## Sc2(TeO3)3 (space group P21/c)
HSE06 results
calculated band gap: 4.70 eV

## KGe3As3 (space group #62)
HSE06 results
calculated band gap: 1.54 eV

## Ruddlesden-Popper strontium orthotitanate (space group #139)
an optimally tuned hybrid with spin-orbit coupling results
calculated band gap: 4.06 eV
measured: band gap = 3.46 eV (K2MgF4-type layered perovskite, powder, diffuse reflectance spectroscopy)

## ZnMnAl4S8 (space group P-4)
HSE06 results
calculated band gap: 3.93 eV

## double perovskite Ba2CaTeO6
HSE06 results
calculated band gap: 5.28 eV

## Sc4Hf3O12 (space group #2)
HSE06 results
calculated band gap: 6.02 eV

## Au2TeS (space group Cm)
HSE06 results
calculated band gap: 0.15 eV

## α-tin selenide (space group #62)
evGW0 results
calculated band gap: 1.34 eV
measured: band gap = 0.9 eV (orthorhombic)

## Rb2Bi4Se7 (space group #11)
r²SCAN+rVV10 results
calculated band gap: 0.96 eV

## chalcopyrite CuGaS2 (space group I-42d)
HSE06 results
calculated band gap: 2.15 eV
measured: band gap = 2.53 eV (with an exciton binding energy of 29 meV added, extrapolated to 0 K, by photoluminescence, on a single crystal)

## U2Ru3P (space group R-3m)
r2SCAN results
calculated band gap: 0.00 eV

## SrAg2GeSe4 (space group #23)
HSE06 results
calculated band gap: 0.73 eV

## Sr2Ge3O8 (space group #186)
HSE06 results
calculated band gap: 3.96 eV

## ordered BeTe0.6Se0.4 (space group #119)
DD-r²SCANH with spin-orbit coupling results
calculated band gap: 2.80 eV

## In2AlP3 (space group #119)
G0W0 with spin-orbit coupling results
calculated band gap: 2.18 eV

## Ba3Al2Ge3 (space group #189)
r2SCAN results
calculated band gap: 0.00 eV